trigonal Hg₂SSeTe₂Zn₂ [P3m1] was studied in DFT (PBEsol), where its volume equals 27.4 A^3/atom.
Experimentally, unstrained Te (P3121) has a volume of 34.00 Å³/atom (diffraction). Within MACE-MPA-0+D3(BJ) (machine-learned potential), trigonal Te [P3121] (-1% uniaxial strain along [1-100]) (remark: doubtful: it relaxed to a cell whose proportions differ from the given one's by over 8%) is found to have a volume of 30.8 A^3/atom.
When unstrained O2Si (P3221) is measured, the volume is 13.03 Å³/atom (diffraction). alpha-quartz O₂Si [P3₁21] (biaxial ε∥ = +2%, (0001) plane) was studied in PBE+D3(BJ), where its volume equals 13.1 A^3/atom.
Within DFT (PBEsol), hexagonal N₂TiZr [P6̄m2] (biaxial ε∥ = +0.75%, (0001) plane) is found to have a volume of 10.7 A^3/atom.